ZnBi2O6 [P-31m] by GW (G0W0 from HSE06) -> calculated largest gap near E$_F$ 1.317 eV, calculated energy of the lowest unoccupied state relative to the highest occupied state 1.317 eV [experiment: ZnBi2O6 (P42/mnm): band gap = 1.8 eV (approximate, n-type conducting)]
Ti$_2$BiNaO$_6$ [P4mm] by DD-r2SCANH -> calculated largest gap near E$_F$ 4.453 eV, calculated energy of the lowest unoccupied state relative to the highest occupied state 4.453 eV [experiment: Bi0.5Na0.5TiO3 (rhombohedral perovskite, R3c): band gap = 3.07 eV (powder, UV-vis absorption)]
monoclinic NbLaO$_4$, lutetium atom occupying a lanthanum lattice site (Lu$_{\mathrm{La}}$), 1 in every 4 substituted by DFT-r2SCAN (remark: doubtful: the cells may differ in a second way, such as a distortion that only some of them made, so their differences needn't come from the stated change) -> calculated largest gap near E$_F$ 4.420 eV, calculated energy of the lowest unoccupied state relative to the highest occupied state 4.420 eV [experiment: undoped NbLaO4 (monoclinic fergusonite, C2/c): band gap = 4.35 eV (powder, UV-vis diffuse reflectance)]
FeMgRb$_2$H$_6$ [P-3m1], neutral vacancy on the hydrogen sublattice (V$_{\mathrm{H}}$), 60 atoms per supercell by DFT-HSE06 -> calculated largest gap near E$_F$ 1.883 eV, calculated energy of the lowest unoccupied state relative to the highest occupied state 1.883 eV, net spin magnetization integrated over the cell 1 Bohr magnetons, largest on-site spin moment 1.397 Bohr magnetons